r²SCAN run on FeVOF5 [P31] finished: net spin moment = 0.25 Bohr magnetons per atom
GGA-PBEsol run on Fe2PtNi [Pmmm, no. 47], uniaxial strain ∥ [010]: +1.2% finished: net spin moment = 1.58 Bohr magnetons per atom
PBE+U run on CsRb2Co2F9 [P63/mmc, no. 194] finished: net spin moment = 0.57 Bohr magnetons per atom
r²SCAN+rVV10 run on CoAl [R-3m], +1% biaxial strain in the (0001) plane, other dimensions held finished: net spin moment = 0.85 Bohr magnetons per atom
PBE+U run on InMnO3 [P63/mmc, no. 194] (remark: not the ground state) finished: net spin moment = 0.80 Bohr magnetons per atom
GGA-PBE run on Fe2CoNi [P2/m, no. 10], (100) plane strained biaxially by -1.6% finished: net spin moment = 1.90 Bohr magnetons per atom
GGA-PBE run on In2MnFeO6 [R3], on the lattice of Bi2MnFeO6 finished: net spin moment = 0.75 Bohr magnetons per atom
r²SCAN run on CeTi2Sn2Sb [P4mm] finished: net spin moment = 0.55 Bohr magnetons per atom
r²SCAN+rVV10 run on L12 Ni3Fe [Pm-3m] finished: net spin moment = 1.30 Bohr magnetons per atom [experiment: saturation moment per atom 1.183 μB (magnetic induction)]
AM05+U run on Li2MnV3O8 [R3m], at 2 GPa, started as R3m finished: net spin moment = 0.57 Bohr magnetons per atom
HSE06 run on MnTe [Fm-3m, no. 225], (111) plane strained biaxially by +1.5% (remark: not the ground state; doubtful: the k-mesh, or the interpolation on it, may be too coarse) finished: net spin moment = 2.48 Bohr magnetons per atom
GGA-PBE run on CeO [R3m, no. 160] (remark: not the ground state) finished: net spin moment = 0.14 Bohr magnetons per atom
GGA-PBE run on Fe5Co2Ni3 [P2/m, no. 10], uniaxial strain ∥ [010]: +2% finished: net spin moment = 1.77 Bohr magnetons per atom
rSCAN run on hercynite (FeAl2O4), uniaxial strain ∥ [110]: +2% finished: net spin moment = 0.00 Bohr magnetons per atom
PW91 run on FeGe2 [Fmmm, no. 69], (110) plane strained biaxially by +2% finished: net spin moment = 0.00 Bohr magnetons per atom
PBEsol+U run on GdPtHgMg [F-43m, no. 216] finished: net spin moment = 1.82 Bohr magnetons per atom
GGA-PBE run on Fe6Co6PtNi [P4mm, no. 99], (100) plane strained biaxially by -0.5% finished: net spin moment = 2.00 Bohr magnetons per atom
GGA-PBE run on NbMnN [I-4m2, no. 119], with the lattice vectors of VMnN finished: net spin moment = 0.44 Bohr magnetons per atom
r²SCAN run on K2Mn4O7 [P-31m, no. 162] finished: net spin moment = 1.23 Bohr magnetons per atom
GGA-PBE run on PrP [Fm-3m, no. 225] finished: net spin moment = 0.99 Bohr magnetons per atom
PBE+D3(BJ) run on VPt2Se4Te2 [C2/m], +1.6% uniaxial strain along [010] finished: net spin moment = 0.19 Bohr magnetons per atom
r²SCAN run on MnGeS2 [C2/m, no. 12], (001) plane strained biaxially by -1% finished: net spin moment = 0.00 Bohr magnetons per atom
r²SCAN run on CoNi3Ge2O8 [Pmc21, no. 26] finished: net spin moment = 0.00 Bohr magnetons per atom
GGA-PBE run on Sr2RhO4 [I4/mmm, no. 139] finished: net spin moment = 0.15 Bohr magnetons per atom
LAK run on EuCO3 [R3m, no. 160] finished: net spin moment = 1.40 Bohr magnetons per atom
GGA-PBE run on NaCrO2 [C2/m], +1.5% uniaxial strain along [001] finished: net spin moment = 0.00 Bohr magnetons per atom
GGA-PBE run on Mn4Bi3As [P-6m2, no. 187], with the lattice vectors of Mn4Sb3As finished: net spin moment = 1.55 Bohr magnetons per atom
GGA-PBEsol run on ordered VS1.5Se0.5, nanosheet finished: net spin moment = 0.26 Bohr magnetons per atom
r²SCAN run on Rb2Sb2Co2O7 [C2/m, no. 12] finished: net spin moment = 0.00 Bohr magnetons per atom
GGA-PBEsol run on TiRuO4 [P21/c, no. 14], sheared by +2.25% between the [001] and [010] axes finished: net spin moment = 0.08 Bohr magnetons per atom
GGA-PBEsol run on CdNi2O4 [Fd-3m, no. 227] finished: net spin moment = 0.28 Bohr magnetons per atom
r²SCAN run on Ni9Pt2Co [P4/mmm, no. 123] finished: net spin moment = 0.80 Bohr magnetons per atom